Calculated properties

Formula	Space group	Case	Method	Remark	Result	experiment
hcp magnesium	P6₃/mmc	(0001) biaxial strain, ε = -2%	PW91	doubtful	strain energy 4.873 meV per atom	-
2H-ScCuO₂	-	(10-10) in-plane biaxial strain of +2.4%, no out-of-plane cell relaxation	r2SCAN	-	lowest ω_opt(Γ) (< 0 if imaginary) 66.39 cm^-1	-
NaCl (sodium chloride)	Fm-3m	keeping the NaBr lattice	PBEsol	-	ε_∞ (isotropic average) 2.421; static refractive index n(0) averaged over directions 1.556; signed birefringence (n_ε − n_ω) 0.000	unstrained NaCl (NaCl structure, Fm-3m): electronic permittivity 2.25 (square of refractive index); unstrained NaCl (halite, Fm-3m): refractive index 1.5443 (at 589 nm, 291 K)
SrFeNC2	P4/mmm	on the lattice of SrFeNO2	PBEsol	-	DOS within ~0.2 eV of E_F 0.915 states/eV per atom; spin polarization around the Fermi energy 22.34 %; largest single-site spin moment (m_max) 1.193 μ_B	-
MgCd₅S₆	P31m	uniaxial [0001] strain of +3%	GLLB-SC	-	calculated lowest direct bandgap 2.771 eV	-
2H-gallium(II) sulfide	-	(0001) biaxial strain, ε = -1%	PBE+D3(BJ)	-	strain energy 2.090 meV per atom; average in-plane stress (σ_xx + σ_yy)/2 (tensile > 0) -1.397 GPa	-
LaBiFe2O6	R32	-	LDA	-	DOS within ~0.2 eV of E_F 0.676 states/eV per atom; spin polarization around the Fermi energy -61.32 %; largest single-site spin moment (m_max) 2.414 μ_B	-
villiaumite (sodium fluoride)	-	-	PBE	-	V/N 13 Å3/atom	volume 12.49 Å³/atom (341 K, diffraction)
Cd2SSe	P3m1	-	PBE	-	heat of formation -0.6 eV atom⁻¹	-
W₄FeNiB₄	C2/m	(100) biaxial strain, ε = -3%	PBE	-	calculated electronic band gap 0.0 eV	-
MoSTe	Cm	uniaxial [001] strain of +3%	LDA	-	calculated lowest direct bandgap 0.871 eV	-
ZrTiSn2S8	P2/m	-	vdW-DF-cx	-	DOS within ~0.4 eV of E_F 0.182 states/eV per atom	-
Al₅NP₃As	Imm2	-	r2SCAN	-	VRH shear modulus G 55.91 GPa; modulus of elasticity (Hill average) 141.2 GPa; Hill-averaged Poisson ratio 0.263; empirically estimated Vickers hardness 8.442 GPa; isotropic aggregate V_P 7.796 km/s	-
WMoS₄	P-6m2	shear strain of +5.4% between the [1-100] and [0001] directions	B3LYP	-	calculated electronic band gap 1.8 eV	unstrained WMoS4 (alloy, P63/mmc): band gap 1.4 eV (photoluminescence at ambient conditions)
Pt	Fm-3m	-	PBE	-	incompressibility 251 GPa	bulk modulus 278.3 GPa (300 K)
BaZrO₂Se	P4/mmm	-	PBEsol	-	heat of formation -2.6 eV atom⁻¹	-